- rhombohedral AsBrC (space group R3m), under biaxial strain of -1% in the (0001) plane: HSE06+D3 conduction-band effective mass 1.15 m_0
- tetragonal CaNi₈Sn₄Sr (space group I422): WC density of states within about 0.4 eV of the Fermi energy 0.749 states/eV per atom
- monoclinic Ag₅LaSe₄ (space group C2/m), under biaxial strain of +1.6% in the (100) plane: PBEsol strain-induced change in total energy 1.756 meV/atom, direction-averaged in-plane stress σip (positive for tension) 0.767 GPa
- rhombohedral CaHfLa₂O₆ (space group R3̄): PBEsol calculated direct band gap 4.465 eV
- monoclinic AlAs₅Ga₆N₂ (space group Cm): GFN1-xTB (tight binding) V/N 20.0 Å³/atom
- Pt3AgNi4 (space group P2/m): EAM (force field) isotropic shear modulus μ (Hill approximation) 56.74 GPa, Young's modulus (Voigt–Reuss–Hill average) 155.0 GPa, Poisson's ratio from the Hill-averaged bulk and shear moduli 0.366, longitudinal wave speed cL in a polycrystal 4.229 km s⁻¹, aggregate shear-wave velocity VS 1.944 km s⁻¹, Debye temperature ΘD from the average sound velocity 278.6 K
- tetragonal B₄CrMnNb₄ (space group P4/m): r2SCAN E_form -0.65 eV atom⁻¹
- Mo5V3 (space group Cmmm): PBEsol (remark: doubtful: two programs disagree under PBEsol) refractive index n (λ = 589 nm) 3.480, imaginary part of the refractive index at 589 nm 3.635, imaginary part of the refractive index at 193 nm 2.617
- monoclinic AsSbTe₃ (space group C2/m): LDA (remark: doubtful: it includes the strain energy of another functional's geometry) E_form -0.03 eV atom⁻¹
- orthorhombic Bi₂S₂Se (space group Immm): r2SCAN V/N 30.1 Å³/atom
- orthorhombic Cu₂O₃Sr (space group Cmmm), uniaxial ε_[001] = +3%, ε⊥ = 0: LDA calculated band gap 0.00 eV
- Co2Pt5Ru3Si5 (space group R3m): PET-OMat-S (machine-learned potential) E_form -0.01 eV atom⁻¹
- trigonal BeMgTe₄Zn₂ (space group P3m1): r2SCAN calculated direct band gap 2.222 eV
- triclinic C₁₃H₁₂N₂O₂ (space group P1̄), 1 GPa: rVV10 V/N 8.5 Å³/atom [expt.: C13H12N2O2 (P-1) at ambient pressure: volume = 10.06 Å³/atom (298 K, diffraction)]
- tetragonal SeZn (space group P4₂/mnm), under biaxial strain of +1.5% in the (100) plane: LDA conduction-band effective mass 0.09 m_0 [expt.: unstrained SeZn (cubic, F-43m): electron mass = 0.16 m_e]
- monoclinic C₃₁H₁₉N₃ (space group Cc), 3 GPa: RS-DDH calculated direct band gap 3.716 eV